At the LDA level, SnGeSeTe (Pm) (+1.5% equibiaxial strain in (001)) shows a volume of 26.7 Å³/atom.
At the r2SCAN level, GaBN2 (R3m) shows a hole mass (harmonic mean over directions) of 0.567 m_e, a shear modulus (Hill average) of 121.5 GPa, a Young's modulus (Hill average) of 313.8 GPa, an elastic constant C11 of 368.7 GPa and an elastic constant C12 of 209.3 GPa.
According to rev-vdW-DF2, Mo3VS2Se6 (P3m1) has a density of states within about 0.4 eV of the Fermi level of 0.514 states/eV per atom, a spin polarisation near the Fermi level of 0.19 % and a largest spin moment on one atom of 0.281 μB.
At the HISS level, CaCdAs (C2/m) shows a computed band gap of 1.32 eV.
At the HSEsol level, CoPtRu2Si5 (P3m1) (in the CoPtNi2Si5 lattice) shows a density of states within about 0.2 eV of the Fermi level of 0.398 states/eV per atom.
At the PBEsol+DMFT level, Co5GaC2 (Immm) (+0.5% biaxial strain in the (001) plane) shows a largest lasting moment of a d shell in the paramagnet of 0.473 μB, a largest instantaneous moment of a d shell of 1.519 μB and a mass enhancement of the quasiparticles of 1.556.
At the LDA level, SrCaPd2O6 (Amm2) (-2.4% uniaxial strain along [010]) shows a hole mass (harmonic mean over directions) of 2.032 m_e.
At the optPBE-vdW level, SnCu3O4 (Pc) shows a density of states within about 0.4 eV of the Fermi level of 0.518 states/eV per atom, a spin polarisation near the Fermi level of -28.46 % and a largest spin moment on one atom of 0.325 μB.
According to PBEsol, B2Al5As4P3 (R3m) has a computed smallest direct gap of 0.417 eV.
According to PBEsol, Pb5ZnSe6 (C2/m) (uniaxial ε_[001] = +3%, ε_⊥ = 0) has a mean electron effective mass of 0.15 m_e.
At the PBEsol level, LaLuAsBi (R3m) shows a volume of 28.4 Å³/atom.
At the PBEsol+D3 level, Ga6AlAs6Sb (R3m) shows a computed band gap of 0.00 eV.
According to PBEsol, FeAl5 (P-62m) (spin-restricted) has a volume of 14.2 Å³/atom.
At the r2SCAN level, Ag3Cl5 (C2/m) (uniaxial ε_[010] = +3%, ε_⊥ = 0) shows a mean distance to the nearest neighbour of 2.459 Å, a shortest distance from Ag to its first shell of neighbours of 2.454 Å and a longest distance from Ag to its first shell of neighbours of 2.584 Å.
According to HSE06, KNaZnCdSbAs (P3m1) has an onset of strong absorption (10 per μm) of 1.724 eV, a reflectance at 589 nm of 29.91 %, a refractive index at 589 nm of 3.311, an extinction coefficient at 589 nm of 0.559, a refractive index at 193 nm of 1.291 and an extinction coefficient at 193 nm of 1.490.
According to SevenNet-0 (machine-learned potential), barium antimonate (C2/c) has a shear modulus (Hill average) of 26.93 GPa, a Young's modulus (Hill average) of 73.90 GPa, a Poisson's ratio (Hill average) of 0.372, a longitudinal speed of sound in a polycrystal of 4.907 km/s, a transverse speed of sound in a polycrystal of 2.216 km/s and an elastic Debye temperature of 295.0 K.
At the r2SCAN level, Si3Ge5O16 (P1) (1.5 GPa) shows a lattice constant a of 7.219 Å, a lattice constant b of 7.281 Å, a lattice constant c of 7.363 Å, a density of 3.944 g/cm³, a mean distance to the nearest neighbour of 1.659 Å and a shortest distance from Si to its first shell of neighbours of 1.603 Å.
At the SevenNet-l3i5 (machine-learned potential) level, Cr6N (P-31m) shows a volume of 11.1 Å³/atom.
According to WC, AgCu3Au3In (P-6m2) has a computed band gap of 0.00 eV.
According to r2SCAN, Co3PdNi4 (C2/m) (+1% biaxial strain in the (100) plane) has a net magnetic moment of 1.10 μB/atom.
According to LDA, MoRuCoAl (Pmmm) (remark: without LO-TO splitting) has a highest zone-center phonon frequency of 379 cm-1.
According to PBEsol, LiIn2Se3I (Cm) has a volume of 29.4 Å³/atom.
At the mBEEF level, Sr2CrSbO6 (C2/m) (parallel (FM) spin order) shows a computed band gap of 1.29 eV.
At the PBEsol+DMFT level, CrZn12 (Im-3) (on the lattice of CrAl12) shows a largest lasting moment of a d shell in the paramagnet of 2.958 μB and a largest instantaneous moment of a d shell of 3.293 μB.
At the MACE-MPA-0 (machine-learned potential) level, TiNb4 (I4/m) shows a bulk modulus of 142 GPa.
At the BEEF-vdW level, Mg3Sc2Co2 (C2/m) (on the lattice of Mg3Y2Co2) shows a computed band gap of 0.00 eV.
According to rVV10, Cu3ScAl2Se6 (C2) (remark: without LO-TO splitting) has a highest zone-center phonon frequency of 333 cm-1.
According to rSCAN, Mn2CoAl3 (P4/mmm) (-3% equibiaxial strain in (001)) has a computed band gap of 0.00 eV.
According to HSE06, Ga2Se2Te (I41md) has a computed smallest direct gap of 2.687 eV and a hole mass (harmonic mean over directions) of 0.492 m_e.
At the HSE06+BSE level, carbonyl sulfide (R3m) (2 GPa) shows a binding energy of the lowest direct exciton of 3.206 eV, an energy of the lowest bright exciton of 4.981 eV and a refractive index at 589 nm with excitons of 1.893. Measurements on COS (R3m) find a refractive index of 1.574 (film, at 670 nm, 50 K, two-angle laser interferometry).
At the SCAN+rVV10 level, SnGeSi8 (Imm2) shows a computed smallest direct gap of 0.419 eV.
According to LDA, Mn2Pt10AsP (I4/mmm) (spins ferromagnetic) (remark: doubtful: it includes the strain energy of another functional's geometry) has a formation energy of -0.26 eV/atom.